- orthorhombic ZrOsB [Pmma, no. 51]: DFT-r2SCAN mass per unit volume 12.08 g cm⁻³, formation energy with respect to competing phases 44 meV/atom, energy of cohesion 7.37 eV/atom, DOS at E$_{F}$ 0.21 per eV per atom
- tetragonal AgGaGeSe$_{4}$ [I$\bar{4}$, no. 82]: r²SCAN+rVV10 mass per unit volume 5.41 g cm⁻³, formation energy with respect to competing phases -14 meV/atom, energy of cohesion 3.45 eV/atom [experiment: AgGaGeSe4 (tetragonal, I-42d): density = 5.389 g/cm³ (calculated from X-ray cell)]
- hexagonal TaWOs$_{3}$Ir$_{3}$ [P6$_{3}$/mmc, no. 194]: DFT-r2SCAN formation energy per atom -0.30 eV/atom
- rhombohedral LiMnCrCl$_{6}$ [R3, no. 146]: DFT-PBE net spin moment 0.22 Bohr magnetons per atom
- Li5Ru4Rh6Si5 [I4/mmm]: DFT-PBE mass per unit volume 8.16 g cm⁻³, formation energy with respect to competing phases 6 meV/atom, energy of cohesion 5.24 eV/atom, DOS at E$_{F}$ 0.62 per eV per atom
- tetragonal Rb$_{2}$MnPdF$_{6}$ [P4/mmm, no. 123]: r²SCAN+U highest magnetic moment on any atom 4.17 μB, volume magnetization μ$_{0M}$ 0.00 T
- monoclinic RbAuBr$_{3}$ [C2/m, no. 12]: DFT-r2SCAN cell volume per atom 34.0 Å³ per atom [experiment: volume = 33.93 Å³/atom (diffraction)]
- orthorhombic Ca$_{2}$NiO$_{2}$(AsO$_{4}$) [Cmc2$_{1}$, no. 36]: r²SCAN+U mass per unit volume 4.09 g cm⁻³, formation energy with respect to competing phases 70 meV/atom
- TiTe [P4/nmm]: DFT-r2SCAN (remark: the magnetic order is undecided) net spin moment 1.00 Bohr magnetons per atom
- orthorhombic W$_{2}$RuB [Cmcm, no. 63]: DFT-r2SCAN cell volume per atom 12.7 Å³ per atom
- NaCuSnS3 [Cmcm]: r²SCAN+rVV10 cell volume per atom 19.6 Å³ per atom
- monoclinic Na$_{2}$AlBO$_{4}$ [Pc, no. 7]: DFT-r2SCAN net spin moment 0.00 Bohr magnetons per atom